1. AlAsS4 in P-42c, No. 112: r2SCAN+rVV10 distance to the convex hull 87 meV per atom, cohesive energy of the solid 3.69 eV/atom, mass per unit volume 2.54 g/cm^3
2. Ga2Pt2ZrHfLi2 in P-4m2, No. 115: r2SCAN electron DOS mass m_de 3.4 m_0, effective density of states in the conduction band at 300 K 1.6e+20 cm^-3, E_CB2 − E_CB1 0.00 eV, effective hole mass 0.74 m_0, hole density-of-states effective mass 4.9 m_0, N_v at 300 K 2.7e+20 cm^-3
3. SrPd2As2 in I4/mmm: r2SCAN absorptive part of the interband relative permittivity at 3 eV 9.8, absorptive part of the interband relative permittivity at 5 eV 5.5
4. C6H4BaN2O5 in P-1, No. 2: r2SCAN+rVV10 principal EFG component V_zz at the Ba site 5.17 ×10²¹ V/m², (V_xx − V_yy)/V_zz at the Ba site 0.37, magnitude of the Ba quadrupole coupling constant 29.5 MHz, highest-frequency Ba NQR line 15.1 MHz
5. stillwellite-type LBGO in P31, No. 144: HSE06 computed band gap 6.09 eV
6. InZn2As2 in P-3m1, No. 164: r2SCAN small-sphere absorption in water over the 400–700 nm range 9.1 μm²/μm³, small-sphere absorption in water over the 700–1350 nm range 4.5 μm²/μm³
7. Cu4O9P2 in P-1, No. 2: r2SCAN V/N 11.3 Å3/atom; vs experiment: volume 11.25 Å³/atom (diffraction)
8. MnAl2I6Br2 in C2/m: r2SCAN+U+rVV10 hole effective mass along a direction 16° from [10−1] 0.88 m_0, hole effective mass along b 2.1 m_0